Computed values

HfO$_{2}$ (#137), (110) plane strained biaxially by -1.5% / PBE / calculated smallest direct gap: 4.657 eV [experiment: unstrained HfO2 (monoclinic, P21/c): smallest direct gap = 5.61 eV (powder, 300 K, diffuse reflectance)]
CuLaS$_{2}$ (#14) / PBE / calculated smallest direct gap: 1.262 eV
C$_{5}$PbSi$_{4}$ (#160), +2.4% (0001) biaxial strain, out-of-plane dimension fixed / PBE+D3 / calculated smallest direct gap: 1.940 eV
hexagonal TeZn (#186) / GW (G₀W₀@PBEsol) / calculated smallest direct gap: 2.260 eV [experiment: TeZn (P63mc): band gap = 2.3 eV (nanostructure, micro-photoluminescence of single nanowires at room temperature)]
rock-salt BrNa (#225), (111) plane strained biaxially by +0.75% / PBEsol+SOC / calculated smallest direct gap: 3.725 eV [experiment: unstrained BrNa (NaCl structure, Fm-3m): band gap = 7.5 eV]
ordered Sc$_{0.5}$In$_{0.5}$N (#123), +1% strain applied along the [001] axis / r2SCAN / calculated smallest direct gap: 1.314 eV
Ge$_{2}$S$_{5}$Sc$_{2}$ (#164) / B3LYP / calculated smallest direct gap: 2.001 eV
AgLaOS (#119), fixed YAgOS cell / HSE03 / calculated smallest direct gap: 1.967 eV
MoSi$_{2}$ (#180), fixed TaSi$_{2}$ cell / optB86b-vdW (remark: doubtful: the gap is so narrow that the bands may be crossed or inverted) / calculated smallest direct gap: 0.339 eV
AlAsPTl (#25), fixed InAlPAs cell / PBEsol / calculated smallest direct gap: 0.315 eV
rock-salt BaS / HSE06@PBE / calculated smallest direct gap: 3.124 eV [experiment: smallest direct gap = 3.94 eV (NaCl type, single crystal, 2 K, direct gap at X point)]
CdSSeZn (#156) / PBEsol / calculated smallest direct gap: 0.591 eV [experiment: Cd0.5Zn0.5S0.5Se0.5 (wurtzite, P63mc): band gap = 2.45 eV (film, 300 K, optical transmission)]
HgO$_{8}$Ta$_{2}$Zr (#8) / HSE06@PBE / calculated smallest direct gap: 3.277 eV
ordered Mg$_{0.2}$Hg$_{0.8}$S (#82), uniaxially strained by +3% along [110], zero transverse strain / HSE06 / calculated smallest direct gap: 1.055 eV
GeO$_{4}$Zr (#31) / HSE06@PBE / calculated smallest direct gap: 3.488 eV
GeSb2Te4, sheet / PBEsol / calculated smallest direct gap: 0.525 eV